Calculated properties

formula	space group	case	measured	functional	theoretical band gap Eg [eV]
tantalum oxide Ta2O5	#65	(001) in-plane biaxial strain of -1%	unstrained Ta2O5 (phase not stated): band gap 4.0 eV (approximate)	HSE06@PBE	3.99
lanthanum yttrium aluminum oxide LaYAl2O6	#121	-	-	PBE0@PBE	6.17
tungsten molybdenum sulfide WMoS4	#187	under uniaxial strain of +0.5% in the [0001] direction	unstrained WMoS4 (alloy, P63/mmc): band gap 1.4 eV (photoluminescence at ambient conditions)	LDA (VWN)	0.87
thorium rhodium silicide ThRh2Si2	#139	+2.4% equibiaxial strain in (100), other strain components zero	-	DFT (PBEsol)	0.00
MgCd3S2Se2	#156	-	-	DFT (r2SCAN)	1.41
rhombohedral perovskite KNbO3	-	under uniaxial strain of -2.4% in the [11-20] direction	-	optB88-vdW	1.73
TlBiS2	R-3m	at 4 GPa	TlBiS2 (R-3m) at ambient pressure: band gap 0.4 eV	PBE0@PBE	1.00
hafnium zirconium titanium oxide Hf2ZrTiO8	#21	(001) in-plane biaxial strain of +1.5%	-	DFT (PBEsol)	3.01
copper aluminum germanide Cu6AlGe	#25	(100) in-plane biaxial strain of -1%	-	DFT (r2SCAN)	0.00
palladium mercury carbide Pd3HgC	#221	-	-	DFT (PBE)	0.00
SnBiSbTe4	-	sheet, +1.5% biaxial strain in its plane	-	PW91	0.59
SnPbSSe	Pm	-	-	B3PW91	1.55